Task: estimate the DFT (PBEsol) result for a (10-10) slab of KAlMo2O8 (P-3m1) (9.7 Å slab).
Answer: ionization energy 6.35 eV

Q: What does DFT (PBE) give for a sheet of WMo3O12 (Cm) (1 layer) (remark: doubtful)?
A: The ionization energy is 8.53 eV.

In the lab, NbSe2 (P63/mmc) shows a work function of 5.9 eV.
Task: estimate the DFT-LDA result for a nanosheet of 4H-NbSe2 (P-6m2) (3 monolayers).
Answer: work function 5.84 eV

Q: What does DFT (PBE) give for Nb3Al8 (C2/m)?
A: The density of states within about 0.4 eV of the Fermi level is 0.427 states/eV per atom.

Task: estimate the DFT-LDA result for a (010) slab of FeB-type TiSi (11.0 Å slab) (remark: doubtful: it includes the strain energy of another functional's geometry).
Answer: surface energy 2.35 J/m²

Q: What does DFT (PBEsol) give for GaAl2Sb3 (Imm2)?
A: The volume is 29.1 Å³ per atom.

Task: estimate the TPSS result for Nb3W2C2N3 (P3m1).
Answer: density of states within about 0.4 eV of the Fermi level 0.156 states/eV per atom

Task: estimate the DFT (PBEsol) result for mercury substituting for aluminum (HgAl) in K2AlF5 (P4/mmm) (1 of 4 replaced).
Answer: net spin moment of the cell 1 μB and largest spin moment on one atom 0.307 μB

Task: estimate the DFT (PBE) result for a (010) slab of Al4As3F3 (Cm) (5.9 Å slab).
Answer: mean distance to the nearest neighbour 2.068 Å, distance between the film's outermost nuclei 4.957 Å and shortest distance between two atoms 1.687 Å

Q: What does CHGNet 0.3.0 (machine-learned potential) give for a (001) slab of scrutinyite-type SnO2 (10.5 Å slab)?
A: The surface energy is 1.04 J/m².

Task: estimate the DFT-LDA result for the (10-10) surface of wurtzite MgS (P63mc) (7.0 Å film).
Answer: ionization energy 6.68 eV

Task: estimate the DFT (PBE) result for the (100) surface of ZrTiO4 (I-4m2) (7.8 Å film).
Answer: electron affinity 3.84 eV

Q: What does DFT (PBEsol) give for HfTi2N3 (I4/mmm)?
A: The formation energy is -1.94 eV per atom.

Task: estimate the PBE+D3(BJ) result for a neutral oxygen interstitial defect (O_{i}) in ZrTe2 (P-3m1) (27-atom simulation cell).
Answer: density of states within about 0.4 eV of the Fermi level 0.331 states/eV per atom

Q: What does DFT (PBE) give for a (100) slab of anti-ThCr2Si2-type La2BiO2 (6.1 Å slab)?
A: The mean distance to the nearest neighbour is 2.475 Å, the distance between the film's outermost nuclei is 4.109 Å and the shortest distance between two atoms is 2.259 Å.

Experiment gives Ga2O3 (C2/m) a formation enthalpy of -259.9 kcal/mol, or -2.254 eV/atom (298 K).
Task: estimate the r2SCAN meta-GGA result for beta-Ga2O3 (C2/m) (remark: doubtful: it includes the strain energy of another functional's geometry).
Answer: formation energy -2.11 eV per atom